Calculated properties

r²SCAN+D3(BJ) predicts that the (001) surface of Mo4AlS8 (space group I-4m2) (4.8 Å film) (remark: doubtful: it includes the strain energy of another functional's geometry) has a surface formation energy of 0.70 J m⁻².
MS0 predicts that the (110) surface of Ru2AuAl3 (space group P4/mmm) (8.7 Å film) (remark: doubtful: it includes the strain energy of another functional's geometry) has a surface formation energy of 2.01 J m⁻².
DFT-HSE06 predicts that hexagonal B4 C4 Li1 Na3 (space group P-6m2) has a formation energy from the elements of -0.12 eV atom⁻¹.
DFT-PBEsol predicts that a Ca atom occupying a Ba lattice site (site 1 of 2) in orthorhombic Ba3 La1 Te4 (space group Cmmm) (1-in-12 replacement) has an energy of substitution of 0.82 eV.
DFT-PBEsol gives the (101) surface of tetragonal F8 Fe2 Mn1 (space group I-42m) (8.7 Å slab) (remark: not the ground state) a DOS near E_F (about ±0.2 eV) of 0.658 states/eV per atom and a degree of spin polarisation around E_F of -42.31 %.
DFT-HSE06 predicts that the (010) surface of monoclinic H1 O1 Se1 Y1 (space group P21/m) (11.8 Å slab) has a theoretical E_g^dir of 3.486 eV.
DFT-HSE06 predicts that tetragonal Ag1 B1 Hg2 Se4 (space group I-4) has a conduction-band effective mass of 0.07 m₀.
DFT-PBEsol predicts that the (110) surface of Hf2RuRh (space group P4/mmm) (4.5 Å film) has an E_vac − E_F of 4.11 eV.
DFT-PBEsol gives a neutral Pd-on-Ni antisite defect in tetragonal Ni2 Pd1 Si2 (space group P4/mbm) (pure-element reservoirs, 30-atom supercell) a defect formation enthalpy ΔH_f of 0.28 eV.
optB88-vdW gives As substituting for Zn (site 2 of 3) in Zn2SiO4-V (space group Imma) (1 in 8) an energy of substitution of 4.37 eV.
DFT-HSE06 predicts that CaFe3O4 (space group Pm-3m) has a magnetic moment of 1.50 μB per atom.
DFT (LDA) gives Ta2SnO6 (space group C2/m) (remark: doubtful: it includes the strain energy of another functional's geometry) a formation energy from the elements of -2.77 eV atom⁻¹.
DFT-PBEsol gives the (110) surface of cubic La1 N2 (space group Fm-3m) (4.1 Å slab) (remark: doubtful: the cells may differ in a second way, such as a distortion that only some of them made, so their differences needn't come from the stated change) an E_vac − E_F of 3.11 eV.
DFT-HSE06 predicts that a Cd atom occupying a Si lattice site in modified spinel magnesium orthosilicate (1-in-8 replacement) has a unit-cell edge length a of 5.768 Å, a b of 11.58 Å, a c of 8.329 Å, an average distance from the dopant site to its 4 nearest neighbors of 2.121 Å and a ΔV_atom/V_atom of 3.371 %.
DFT-HSE06 predicts that monoclinic Al3 Ga2 In1 N7 Sc1 (space group Cm) (remark: doubtful: it includes the strain energy of another functional's geometry) has a ΔE_mix vs. Cm ScGa3Al3N7 and Cm ScIn3Al3N7 of 3.001 meV per atom.
SevenNet-l3i5 (machine-learned potential) gives Mg3Sc5MnSi6 (space group C2/m) (far pair) a defect pairing energy (negative when pairing is favourable) of -0.112 eV.
DFT-r2SCAN predicts that trigonal ordered Zr0.25Ti0.75Zn2 (space group P3m1) has a DOS near E_F (about ±0.4 eV) of 0.438 states/eV per atom, a degree of spin polarisation around E_F of -7.15 % and a maximum spin magnetic moment on a single atom of 1.436 μ_B.
DFT-HSE06 predicts that monoclinic Bi2 S1 Sc2 Se4 Te1 (space group C2/m) has a theoretical E_gap of 1.46 eV.
In the lab, bulk AgAlO2 (3-layer polytype, R-3m) shows a band gap of 3.2 eV (powder, diffuse reflectance). DFT-PBEsol predicts that the (10-10) surface of delafossite silver aluminum oxide (space group R-3m) (5.0 Å slab) has a theoretical E_gap of 0.00 eV.
r²SCAN+rVV10 gives a neutral H interstitial in rhombohedral In6 O12 Re1 (space group R-3) (calculated in a cell of 38 atoms) a theoretical widest gap in the density of states around E_F of 1.749 eV and a theoretical E_LUMO − E_HOMO of 0.417 eV.
r²SCAN+SOC gives ZrTiV2Mo4N8 (space group C2/m) a DOS near E_F (about ±0.4 eV) of 0.432 states/eV per atom.
mTASK predicts that a Te atom occupying a Mg lattice site in tetragonal MgC2 (magnesium acetylide) (space group P42/mnm) (12.5% Te doping) has a theoretical widest gap in the density of states around E_F of 1.272 eV and a theoretical E_LUMO − E_HOMO of 1.272 eV.
rVV10 gives the (111) surface of RhNi3 (space group Pm-3m) (8.2 Å film) a degree of spin polarisation around E_F of -60.45 %, a maximum spin magnetic moment on a single atom of 0.851 μ_B, a magnetocrystalline anisotropy K per atom (K > 0 for an easy axis) of -0.045 meV per atom, a MAE per unit area of the film (positive for easy axis) of -0.497 mJ/m² and an orbital magnetic moment μ_L of the most magnetic species of 0.064 μ_B.
BLYP gives trigonal Cd1 Mg1 S6 Zn4 (space group P3m1) a theoretical widest gap in the density of states around E_F of 1.780 eV and a theoretical E_LUMO − E_HOMO of 1.780 eV.
DFT-PBEsol predicts that cubic Al1 Fe1 Mn1 V1 (space group F-43m) has a DOS near E_F (about ±0.4 eV) of 0.776 states/eV per atom, a degree of spin polarisation around E_F of -57.32 % and a maximum spin magnetic moment on a single atom of 0.803 μ_B.
DFT-PBEsol gives a neutral Cs self-interstitial in rhombohedral Ag3 Cs3 P2 (space group R-3m) (pure-element reservoirs, 32-atom supercell) (remark: doubtful) a defect formation enthalpy ΔH_f of 2.23 eV.
r²SCAN-L gives a neutral Ru-on-Ga antisite defect in tetragonal Ga1 Pd1 Ru1 Zr1 (space group I-4m2) (calculated in a cell of 32 atoms) a DOS near E_F (about ±0.4 eV) of 0.428 states/eV per atom.
PET-OMat-S (machine-learned potential) gives rhombohedral F6 K1 U1 (space group R-3) a volume of 18.1 Å^3/atom.
PET-OMat-S (machine-learned potential) predicts that tetragonal Co2 Ni1 Pd11 Sb2 (space group I4/mmm) has a volume of 15.3 Å^3/atom.
DFT-r2SCAN gives a neutral Cu-on-Mg antisite in KMgCuS2 (space group P2/c) (40-atom cell) a total spin moment m_s of the cell of 1 μ_B and a maximum spin magnetic moment on a single atom of 0.342 μ_B.
DFT-PBEsol gives tetragonal Co3 Fe1 Ga2 (space group P4/mmm) a DOS near E_F (about ±0.4 eV) of 0.599 states/eV per atom, a degree of spin polarisation around E_F of -16.48 %, a maximum spin magnetic moment on a single atom of 2.763 μ_B, a magnetocrystalline anisotropy K per atom (K > 0 for an easy axis) of 0.035 meV per atom, a MAE density (easy axis if positive) of 0.499 MJ/m³ and an orbital magnetic moment μ_L of the most magnetic species of 0.050 μ_B.
r²SCAN+D3(BJ) predicts that the (101) surface of tetragonal Ag1 Cu9 (space group P4/m) (12.2 Å slab) has an E_vac − E_F of 4.37 eV.